Compound	Space group	Case	Functional	Result	experiment
MgV4O10	Amm2	-	r2SCAN+U	formation energy -2.45 eV per atom	-
Heusler Co2FeIn	Fm-3m	-	r²SCAN	bulk modulus 164 GPa	-
antifluorite Rb$_{2}$O	-	-	r²SCAN	volume 25.6 Å³ per atom	volume = 25.52 Å³/atom (diffraction)
Cu$_{2}$InGaS$_{4}$	I-4, #82	-	HSE06	calculated least direct gap 1.72 eV	-
KAl$_{2}$(PO$_{4}$)$_{2}$F·4H$_{2}$O	Pba2, #32	-	r2SCAN+rVV10	net magnetic moment 0.00 μB per atom	-
BaMg$_{2}$P$_{2}$	P-3m1, #164	-	AFQMC on cohesion (against r2SCAN+rVV10)	correction by AFQMC to the cohesive energy -0.16 eV per atom	-
Mg$_{2}$Pd$_{5}$	C2/c, #15	-	r²SCAN	density 9.00 g/cm³; energy above competing phases 29 meV/atom; cohesive energy 3.91 eV/atom; states at Fermi level 0.35 per eV per atom	-
RbNiCoF$_{6}$	Imma, #74	-	r2SCAN+U	volume 14.8 Å³ per atom	-
CaHg$_{8}$	I4/mmm, #139	(110) face	r²SCAN	work function 3.83 eV	-
Li$_{4}$InF$_{7}$	F-43m, #216	-	HSE06	calculated band gap 8.11 eV	-
Mn2GaSn	I4mm	-	r²SCAN	largest atomic moment 3.69 μB; magnetisation 0.01 T; size of the spin polarisation at Fermi level 7 %; lead of parallel spins over the best other order -161 meV per magnetic atom	-
Gd$_{2}$CuO$_{4}$	I4/mmm, #139	-	r²SCAN	largest atomic moment 6.85 μB; magnetisation 0.00 T; lead of parallel spins over the best other order -27 meV per magnetic atom	-
orthorhombic FeTlO3	Pnma	start: HSE06	spin-polarised G0W0@HSE06	margin from the conduction edge up to the lowest empty d level by G0W0 from HSE06 1.59 eV	-
MnNiAs	Pnma, #62	(210) face	r²SCAN	work function 4.44 eV	-
Hf3Zn5	Cmcm	(112) surface	r²SCAN	surface energy 1.86 J/m²	-
orthorhombic La$_{2}$CoO$_{4}$	-	-	r²SCAN	density 6.90 g/cm³; energy above competing phases 28 meV/atom; cohesive energy 6.37 eV/atom	-